Simulation summary

Task: estimate the rVV10 result for WSnS₂Se₂ [Cm].
Answer: bulk modulus 27 GPa

Task: estimate the PET-OMAD-S (machine-learned potential) result for MgAl₂GeN₄ [Amm2].
Answer: volume 11 Å³/atom

Q: What does DFT-r2SCAN give for an iron-on-palladium substitution in Pd₂NiTe₄ [C2/m] (1 out of 8)?
A: The density of states within about 0.4 eV of the Fermi level is 0.586 states/eV per atom.

Q: What does HISS give for the (100) surface of Sc3NiZn2 [Cmmm] (11.6 Å film)?
A: The density of states within about 0.2 eV of the Fermi level is 0.537 states/eV per atom.

Q: What does DD-r2SCANH give for a neutral Sr interstitial in Cs2SrMnBr6 [P-3m1] (30-atom cell)?
A: The net spin moment of the cell is 15 μB and the largest spin moment on one atom is 4.741 μB.

Task: estimate the DFT-PBEsol result for a phosphorus-on-oxygen substitution (site 2 of 4) in carlfriesite (CaTe₃O₈) (1 out of 16) (remark: doubtful).
Answer: calculated widest gap near the Fermi level 0.367 eV

Task: estimate the rev-vdW-DF2 result for Hg₂Zn₃Se₄Te [R3m] (remark: doubtful: it includes the strain energy of another functional's geometry).
Answer: formation energy -0.4 eV/atom

Task: estimate the r2SCAN+D3(BJ) result for a neutral hafnium-on-aluminum antisite in Hf₆MoAl [C2/m] (32-atom host supercell, chemical potentials taken from the elemental phases) (remark: doubtful: it includes the strain energy of another functional's geometry).
Answer: formation energy 2.4 eV

Task: estimate the PET-OMat-S (machine-learned potential) result for Au substituting for Hg (next to 4 Te) in CdHg2STe2 [Imm2] (1 in 10).
Answer: substitution energy 0.4 eV

Q: What does DFT-r2SCAN give for TaRhNiZn [I4̄m2]?
A: The lattice constant a is 3.884 Å and the lattice constant c is 7.250 Å.

Task: estimate the r2SCAN+SOC result for the (11-20) surface of LaPdGaAl [R3m] (4.2 Å film).
Answer: work function 3.8 eV

Q: What does optB88-vdW give for a neutral Mg-on-Cu antisite in Mg4IrCu [P4/mmm] (24-atom cell, from the pure elements) (remark: doubtful: it includes the strain energy of another functional's geometry)?
A: The formation energy is 0.8 eV.

Task: estimate the r2SCAN+rVV10 result for neutral hydrogen in an interstitial position in La₃Y₅S₈ [R3̄m] (supercell of 32 atoms).
Answer: density of states within about 0.4 eV of the Fermi level 0.448 states/eV per atom

Q: What does DFT-HSE06 give for a (010)-oriented surface of Ge₃Se₄ [C2/m] (film thickness 5.6 Å) (remark: doubtful: this k-mesh is coarse for a metal)?
A: The electron affinity is 4.3 eV.

Task: estimate the DFT-HSE06 result for a (100)-oriented surface of zircon-type YbVO₄ (film thickness 3.5 Å).
Answer: largest spin moment on one atom 0.980 μB

Q: What does SG4 give for a neutral hafnium vacancy defect in Co₆Hf₂ZrSi₆ [C2/m] (supercell of 30 atoms)?
A: The density of states within about 0.4 eV of the Fermi level is 0.542 states/eV per atom.

Task: estimate the DFT-r2SCAN result for a (110)-oriented surface of PtNi₂CuAl₄ [P4mm] (film thickness 4.1 Å).
Answer: density of states within about 0.2 eV of the Fermi level 0.364 states/eV per atom

Task: estimate the MACE-MPA-0 (machine-learned potential) result for K₄NaLiB₂P₄ [Cm].
Answer: transverse speed of sound in a polycrystal 2.404 km/s and elastic Debye temperature 271.6 K

Experimentally, bulk SiO2 (P42/mnm) has an optical gap of 8.75 eV (single crystal, 290 K, optical absorption threshold).
Q: What does DFT-PBEsol give for a (001)-oriented surface of alpha-cristobalite SiO₂ [P4₁2₁2] (film thickness 10.6 Å)?
A: The calculated smallest direct gap is 3.713 eV.

Task: estimate the DFT-r2SCAN result for a (001)-oriented surface of NbNiSi [Pnma] (film thickness 14.0 Å).
Answer: calculated band gap 0.0 eV

Task: estimate the DFT-HSE06 result for a (100)-oriented surface of MnAuAg [I4mm] (film thickness 8.3 Å).
Answer: net magnetic moment 1.5 μB/atom

Task: estimate the TASK result for NaErCl₄ [P2/c].
Answer: net magnetic moment 0.5 μB/atom

Task: estimate the DFT (LDA) result for BeCu₂Br₄ [I4̄2m].
Answer: mean electron effective mass 0.26 m_e

Q: What does N12 give for a (100)-cut slab of Y₂RhSi₂ (film thickness ~13 Å, plane indexed on the ordered lattice, Lu replacing the outermost Y atoms)?
A: The work function is 3.3 eV.